* hexagonal La₅Si₃(10-10) surface in P6₃/mcm: r2SCAN surface energy γ 0.90 J m⁻²
* orthorhombic W₂NiPt₃ in Pmm2, neutral Va_Ni defect, Ni-rich conditions: r2SCAN E_form 1.81 eV
* monoclinic Cu₁₆B₁₆PoS₃₁ in P2: r2SCANh average volume per atom 14.3 Å^3/atom
* Ba2ScZrO5F in P4mm: HSE06 theoretical band gap 4.44 eV
* rhombohedral RbSiF₅ in R3m: r2SCAN+rVV10 net magnetization 0.00 μB per atom
* tetragonal Cu₂MgO₄(001) surface in I4₁/amd: r2SCAN+U (remark: may be polar) surface energy γ 1.01 J m⁻²
* tetragonal Rh₈In₄Ga₄H in P4/mmm, non-spin-polarized: r2SCAN enthalpy of formation -0.53 eV per atom
* CrVO4-type InPO4 in Cmcm: r2SCAN bulk elastic modulus 101 GPa [expt.: bulk modulus = 97 GPa (powder, synchrotron XRD in a diamond anvil cell)]
* Mn3Ga7 in C2/m, (001) surface: r2SCAN (remark: perhaps lowered by a distortion) surface energy γ 0.77 J m⁻²
* tetragonal MnAl₂Ge in P4/nmm: r2SCAN bulk elastic modulus 75 GPa
* Na3LiSi3B9 in R-3m: r2SCAN enthalpy of formation -0.14 eV per atom
* La2BiN in R-3m: r2SCAN+rVV10 bulk elastic modulus 76 GPa
* SrTa4O11 in P6322: HSE06 theoretical smallest direct gap 5.21 eV, bandgap calculated with spin–orbit coupling (SOC) 4.88 eV
* monoclinic Cr₂P in P2₁/m: r2SCAN bulk elastic modulus 57 GPa
* tetragonal LiBeSnPN₄ in I-4: r2SCAN crystal density 4.59 g/cm3, energy relative to competing phases 37 meV/atom, cohesive energy of the solid 4.61 eV per atom
* cubic Sn₂GeN₄ in Fd-3m: r2SCAN+rVV10 crystal density 7.27 g/cm3, energy relative to competing phases 106 meV/atom, cohesive energy of the solid 4.30 eV per atom